DFT results

Compound  Symmetry  Case  experiment  Functional  Remark  Result
Ge$_2$Si$_3$O$_{10}$  C2  -  -  HSE06@PBE  -  calculated direct band gap 6.603 eV
indium gallium aluminum oxide In2GaAlO6  R3, No. 146  -  -  PBEsol  -  direction-averaged hole mass m$_h$ (harmonic mean) 1.866 m_0
Zn$_2$La  P6/mmm  +1.5% [1-100]/[0001] shear strain  -  r2SCAN  -  electronic density of states near the Fermi level (within about 0.2 eV) 0.999 states/eV per atom; ⟨v$_F$⟩ 3.320 10⁵ m/s; energy relative to the unstrained structure 0.115 meV per atom; stress in shear 0.140 GPa
Sr2MgB2O6  C2/m  +1.5% biaxial strain in the (010) plane  unstrained Sr2MgB2O6 (C2/m): optical gap = 7.21 eV (single crystal, UV cut-off edge in transmission)  HSE06  -  calculated direct band gap 6.140 eV
VTaSe$_5$  Pm  under biaxial strain of +2% in the (001) plane, other dimensions fixed  -  GLLB-SC  -  direction-averaged hole mass m$_h$ (harmonic mean) 1.369 m_0
WSSe  -  sheet  -  PBE  doubtful  conduction band minimum below the vacuum level 3.4 eV
NbRbN$_2$  R-3m  -  -  PET-OMat-S (machine-learned potential)  without LO-TO splitting  top zone-centre optical mode 618 cm⁻¹
K2In3Ga3  R3m  -  -  PBEsol  doubtful  mean distance to the closest neighbouring atom 3.012 angstrom